Computed values

With MACE-MPA-0 (machine-learned potential), we obtain for Zn3InScO6 [R3m, No. 160] (remark: without LO-TO splitting) a maximum zone-center phonon frequency (no LO-TO splitting) of 609 1/cm.
Calculations on Er2CH2 [I-4m2, No. 119] with PET-OMat-S (machine-learned potential) (remark: without LO-TO splitting) yield a maximum zone-center phonon frequency (no LO-TO splitting) of 1489 1/cm.
With DFT (PBEsol), we obtain for AuCu3-type ThSn3 (-3% biaxial strain in the (001) plane, other dimensions held) (remark: without LO-TO splitting) a maximum zone-center phonon frequency (no LO-TO splitting) of 162 1/cm.
Calculations on Hf2TiO6 [Immm, No. 71] (on the lattice of Hf2ZrO6) with SevenNet-0 (machine-learned potential) (remark: without LO-TO splitting) yield a maximum zone-center phonon frequency (no LO-TO splitting) of 617 1/cm.
With DFT (PBEsol), we obtain for CdIn2Se4 [P-42m, No. 111] (+2.25% shear strain between [110] and [001]) (remark: without LO-TO splitting) a maximum zone-center phonon frequency (no LO-TO splitting) of 210 1/cm.
Measurements on unstrained Na2MoO4 (cubic spinel, Fd-3m) find a highest zone-centre phonon of 888 cm⁻¹ (powder, 300 K, Raman spectroscopy). With DFT (PBE), we obtain for cubic Na2MoO4 (-1.5% biaxial strain in the (111) plane) (remark: without LO-TO splitting) a maximum zone-center phonon frequency (no LO-TO splitting) of 876 1/cm.
With DFT (PBE), we obtain for Mg2Cd2S3Se [Cmmm] (+2% biaxial strain in the (010) plane, other dimensions held) (remark: without LO-TO splitting) a maximum zone-center phonon frequency (no LO-TO splitting) of 266 1/cm.
Calculations on Sc2In3AlN6 [Pmm2, No. 25] with PET-MAD-S 1.6 (machine-learned potential) (remark: without LO-TO splitting) yield a maximum zone-center phonon frequency (no LO-TO splitting) of 690 1/cm.
Calculations on KAgI2 [P-3m1, No. 164] with DFT (PBEsol) (remark: without LO-TO splitting) yield a maximum zone-center phonon frequency (no LO-TO splitting) of 133 1/cm.
As measured, unstrained GaN (P63mc) has a highest zone-centre phonon of 692 cm⁻¹ (300 K, inelastic x-ray scattering). Calculations on wurtzite GaN [P63mc] (+1% uniaxial strain along [11-20]) with PET-OMat-S (machine-learned potential) (remark: without LO-TO splitting) yield a maximum zone-center phonon frequency (no LO-TO splitting) of 668 1/cm.
With PBE+D3(BJ), we obtain for NbF5 [I4/m, No. 87] (remark: without LO-TO splitting) a maximum zone-center phonon frequency (no LO-TO splitting) of 679 1/cm.
Calculations on MgGeNP [P3m1, No. 156] (+2% uniaxial strain along [11-20], other dimensions held) with DFT (PBEsol) (remark: without LO-TO splitting) yield a maximum zone-center phonon frequency (no LO-TO splitting) of 698 1/cm.